Simulation summary

At the GGA-PBE level, Au3CuSn4 [Pmma] shows a density of electronic states g(E) within roughly 0.4 eV on either side of the Fermi level of 0.365 states/eV per atom.
At the GGA-PBEsol level, PbZrO2Se [P4/mmm] (at 12 GPa) shows a calculated smallest direct gap of 0.800 eV.
According to r²SCAN, Nb6C5N [C2/m] has a heat of formation of -0.8 eV per atom.
At the PBE+D3(BJ) level, Hf3ZrS8 [C2/m] (-1.5% biaxial strain in the (100) plane) shows a unit-cell parameter a of 23.91 Å, a b lattice parameter of 3.557 Å, a cell length c of 6.152 Å, a density of 5.803 g/cm3, a nearest-neighbor distance averaged over all atoms of 2.526 Å and a shortest S–neighbor distance in the first coordination shell of 2.522 Å.
At the GGA-PBE level, Cd7Se2Te5 [R3m] (on the lattice of Hg7Se2Te5) (remark: doubtful: the gap is so narrow that the bands may be inverted) shows a direction-averaged hole mass m_h (harmonic mean) of 0.114 m_e.
Experimentally, Rb2MnS2 (Ibam) has a volume of 29.44 Å³/atom (diffraction). According to GGA-PBE, Rb2MnS2 [Ibam] has a mean atomic volume of 30 Å³/atom.
According to LAK, ZrTi2Hf2N5 [R3m] has a density of electronic states g(E) within roughly 0.2 eV on either side of the Fermi level of 0.342 states/eV per atom.
According to HSE06@PBE, In3GaTe2Se2 [P3m1] (+1.6% biaxial strain in the (0001) plane, other dimensions held) (remark: doubtful: the step to a band edge, which was taken from another method's bands, may not hold here) has a calculated band gap of 0.0 eV.
At the PBE+D3(BJ) level, TiReSe4 [P-6m2] shows a mean atomic volume of 20 Å³/atom.
At the GGA-PBEsol level, Ge2V2Te5 [P-3m1] (P-3m1 order with 29% unlike pairs) shows a largest local spin magnetic moment μ_spin of 2.000 Bohr magnetons.
According to LDA, MgScS2I [I-4m2] has a mean atomic volume of 25 Å³/atom.
At the GGA-PBE level, PdAl2 [Fm-3m] shows a density of 5.062 g/cm3, a nearest-neighbor distance averaged over all atoms of 2.576 Å, a unit-cell parameter a of 5.948 Å and a ⟨d_NN⟩ (Pd site, 8-fold coordination) of 2.576 Å.
At the r²SCAN level, AgMnF3 [Pm-3m] (remark: not the ground state; doubtful: it includes the strain energy of another functional's geometry) shows a heat of formation of -2.2 eV per atom.
According to revPBE+D3(BJ), wurtzite-derived ZnSiN2 has a calculated smallest direct gap of 3.974 eV.
According to LDA, C54-TiSi2 (+1% biaxial strain in the (001) plane) has a density of electronic states g(E) within roughly 0.2 eV on either side of the Fermi level of 0.359 states/eV per atom, a strain energy of 2.781 meV per atom and a mean in-plane normal stress in the tension-positive convention of 3.309 GPa.
At the r²SCAN level, Sr2ScTaO6 [P4/mmm] shows a unit-cell parameter a of 4.045 Å, a cell length c of 8.174 Å, a density of 6.173 g/cm3 and a nearest-neighbor distance averaged over all atoms of 2.136 Å.
At the PBE+U level, AgCrS2 [R3m] (-2% biaxial strain in the (0001) plane) shows a calculated band gap of 0.7 eV.
Experiment gives AlSb (F-43m) a static permittivity of 12.04. According to PBE+D3(BJ), AlSb has a low-frequency dielectric constant of 13.
At the GGA-PBEsol level, SnGeSi [C2/m] (+1% biaxial strain in the (001) plane, other dimensions held) shows a density of electronic states g(E) within roughly 0.2 eV on either side of the Fermi level of 0.084 states/eV per atom, a strain energy of 2.061 meV per atom and a mean in-plane normal stress in the tension-positive convention of 1.420 GPa.
At the LDA level, ZrGeO4 [Cmmm] (+1% uniaxial strain along [100]) shows a strain energy of 1.146 meV per atom and a uniaxial stress σ (positive in tension) of 3.391 GPa.
At the PET-OMat-S+D3(BJ) (machine-learned potential) level, HfSSe [P3m1] shows a mean atomic volume of 23 Å³/atom.
According to GGA-PBE, SnPbZrTiO6 [Pmm2] has a direction-averaged hole mass m_h (harmonic mean) of 0.489 m_e.
At the PET-OMAD-S (machine-learned potential) level, AgInSeTe [I212121] (-0.8% biaxial strain in the (001) plane) shows a strain energy of 0.469 meV per atom and a mean in-plane normal stress in the tension-positive convention of -0.307 GPa.
At the PBE+D3 level, Cd6Te5Se [P31m] shows a direction-averaged hole mass m_h (harmonic mean) of 0.160 m_e.
In the lab, unstrained Li2SrNb2O7 (I4/mmm) shows a volume of 11.76 Å³/atom (diffraction). According to MACE-MPA-0 (machine-learned potential), Ruddlesden–Popper Li2SrNb2O7 [I4/mmm] (+1.5% biaxial strain in the (001) plane) has a mean atomic volume of 13 Å³/atom.
According to GGA-PBEsol, SrCa3Zn2P4 [Amm2] has a heat of formation of -0.8 eV per atom.
According to GGA-PBE, Cd4SSeTe2 [Pm] (at 1.5 GPa) has a unit-cell parameter a of 6.214 Å, a b lattice parameter of 4.422 Å, a cell length c of 8.871 Å, a density of 5.557 g/cm3 and a nearest-neighbor distance averaged over all atoms of 2.640 Å.
At the PBE+D3(BJ) level, Al4TeSe2S [P3] (-1% biaxial strain in the (0001) plane) shows a mean atomic volume of 25 Å³/atom.
According to GGA-PBEsol, Pb2HfSnSe6 [P4/mmm] (at 2.5 GPa) has a unit-cell parameter a of 7.225 Å, a cell length c of 5.084 Å, a density of 7.417 g/cm3, a nearest-neighbor distance averaged over all atoms of 2.749 Å and a ⟨d_NN⟩ (Pb site, 12-fold coordination) of 3.607 Å.
According to r²SCAN, CoNi2Cu [P-6m2] (on the lattice of RuNi2Cu) has a density of electronic states g(E) within roughly 0.2 eV on either side of the Fermi level of 1.084 states/eV per atom, an average v_F of 3.213 10⁵ m/s, a spin polarization P close to the Fermi level of -72.23 % and a largest local spin magnetic moment μ_spin of 2.051 Bohr magnetons.
According to PET-OMAD-S (machine-learned potential), TaW4GeSi9 [I4mm] (-1% biaxial strain in the (001) plane) has a strain energy of 3.820 meV per atom and a mean in-plane normal stress in the tension-positive convention of -4.540 GPa.
According to SevenNet-l3i5 (machine-learned potential), CdZnSn2O6 [R3] has a polycrystalline shear modulus in the Voigt-Reuss-Hill approximation of 37.03 GPa, a VRH-averaged elastic modulus E of 101.4 GPa, an elastic constant C11 of 244.2 GPa, an elastic constant C12 of 126.4 GPa, an elastic constant C13 of 77.04 GPa and an elastic constant C33 of 163.1 GPa.